{"formula": "CrN", "sg": "P-6m2", "case": "on the lattice of WN", "experimental value": "CrN (Fm-3m): highest zone-centre phonon = 403 cm⁻¹ (film, 300 K, far-infrared ellipsometry)", "xc": "MACE-MPA-0 (machine-learned potential)", "remark": "without LO-TO splitting", "highest-frequency Γ mode without LO–TO splitting [1/cm]": 300}
{"formula": "ordered In0.75Ga0.25P", "sg": "P-4m2", "xc": "PBE", "remark": "without LO-TO splitting", "highest-frequency Γ mode without LO–TO splitting [1/cm]": 332}
{"formula": "ordered CdSe0.5Te0.5", "sg": "P3m1", "case": "-0.5% biaxial strain parallel to (11-20)", "xc": "Stillinger-Weber (force field)", "remark": "without LO-TO splitting", "highest-frequency Γ mode without LO–TO splitting [1/cm]": 243}
{"formula": "MoFeNi2P2", "sg": "Amm2", "xc": "SevenNet-0 (machine-learned potential)", "remark": "without LO-TO splitting", "highest-frequency Γ mode without LO–TO splitting [1/cm]": 384}
{"formula": "Hf2ZrTiO8", "sg": "C222", "case": "+0.5% biaxial strain parallel to (001)", "xc": "PBEsol", "remark": "without LO-TO splitting", "highest-frequency Γ mode without LO–TO splitting [1/cm]": 820}
{"formula": "ordered Sc0.75Al0.25N", "sg": "Cmmm", "xc": "LDA", "remark": "without LO-TO splitting", "highest-frequency Γ mode without LO–TO splitting [1/cm]": 708}
{"formula": "Sr2NbSnO6", "sg": "P4/mmm", "xc": "MACE-MPA-0 (machine-learned potential)", "remark": "without LO-TO splitting", "highest-frequency Γ mode without LO–TO splitting [1/cm]": 607}
{"formula": "SiO2", "sg": "Pna21", "experimental value": "SiO2 (P42/mnm): highest zone-centre phonon = 966.2 cm⁻¹ (Raman)", "xc": "non-SCC DFTB (tight binding)", "remark": "without LO-TO splitting", "highest-frequency Γ mode without LO–TO splitting [1/cm]": 1176}
{"formula": "AuSbS2", "sg": "P3m1", "xc": "PET-MAD-S 1.6 (machine-learned potential)", "remark": "without LO-TO splitting", "highest-frequency Γ mode without LO–TO splitting [1/cm]": 355}
{"formula": "ordered InP0.5As0.5", "sg": "P3m1", "case": "-1.5% strain along the [0001] axis, no transverse cell relaxation", "xc": "GFN1-xTB (tight binding)", "remark": "without LO-TO splitting", "highest-frequency Γ mode without LO–TO splitting [1/cm]": 336}
{"formula": "PdNiSi2", "sg": "P4mm", "xc": "PET-OMat-S (machine-learned potential)", "remark": "without LO-TO splitting", "highest-frequency Γ mode without LO–TO splitting [1/cm]": 374}
{"formula": "SnZn3Zr4O12", "sg": "Im-3", "xc": "MACE-MPA-0 (machine-learned potential)", "remark": "without LO-TO splitting", "highest-frequency Γ mode without LO–TO splitting [1/cm]": 688}
{"formula": "Zn3SSeTe", "sg": "P3m1", "xc": "PBE", "remark": "without LO-TO splitting", "highest-frequency Γ mode without LO–TO splitting [1/cm]": 293}
{"formula": "germanium(II) selenide", "case": "ultrathin sheet, in the unit cell of GeS", "xc": "optB88-vdW", "remark": "doubtful: it relaxed to a cell whose proportions differ from the given one's by over 8%; without LO-TO splitting", "highest-frequency Γ mode without LO–TO splitting [1/cm]": 215}
{"formula": "Pb2SiC", "sg": "R3m", "xc": "MACE-MPA-0 (machine-learned potential)", "remark": "doubtful: it relaxed to a cell whose proportions differ from the given one's by over 8%; without LO-TO splitting", "highest-frequency Γ mode without LO–TO splitting [1/cm]": 691}
{"formula": "MgZnSeTe", "sg": "Pmm2", "case": "+1.5% biaxial strain parallel to (001)", "xc": "r2SCAN", "remark": "without LO-TO splitting", "highest-frequency Γ mode without LO–TO splitting [1/cm]": 279}
{"formula": "TiTaRu2", "sg": "P4/mmm", "case": "-1% axial strain in the [001] direction", "xc": "PBE", "remark": "without LO-TO splitting", "highest-frequency Γ mode without LO–TO splitting [1/cm]": 258}
{"formula": "trimagnesium diarsenide", "sg": "P-3m1", "case": "in the unit cell of Mg3Sb2", "xc": "PW91", "remark": "without LO-TO splitting", "highest-frequency Γ mode without LO–TO splitting [1/cm]": 207}
{"formula": "Re3MoO12", "sg": "P4/mmm", "xc": "PET-OMat-S (machine-learned potential)", "remark": "without LO-TO splitting", "highest-frequency Γ mode without LO–TO splitting [1/cm]": 1040}
{"formula": "InGaO3", "sg": "R-3", "case": "-1% biaxial strain in the (0001) plane", "xc": "SevenNet-l3i5+D3(BJ) (machine-learned potential)", "remark": "without LO-TO splitting", "highest-frequency Γ mode without LO–TO splitting [1/cm]": 643}
{"formula": "HfNbN2", "sg": "P-6m2", "case": "at 15 GPa", "xc": "PBEsol", "remark": "without LO-TO splitting", "highest-frequency Γ mode without LO–TO splitting [1/cm]": 701}
{"formula": "B2 MgSc", "case": "-2% axial strain in the [110] direction", "xc": "PET-MAD-S 1.6 (machine-learned potential)", "remark": "without LO-TO splitting", "highest-frequency Γ mode without LO–TO splitting [1/cm]": 283}
{"formula": "VMoN2", "sg": "P-6m2", "case": "-1% biaxial strain parallel to (0001)", "xc": "MACE-MPA-0 (machine-learned potential)", "remark": "without LO-TO splitting", "highest-frequency Γ mode without LO–TO splitting [1/cm]": 583}
{"formula": "ZrVSi2", "sg": "Pmmm", "xc": "PBE", "remark": "without LO-TO splitting", "highest-frequency Γ mode without LO–TO splitting [1/cm]": 400}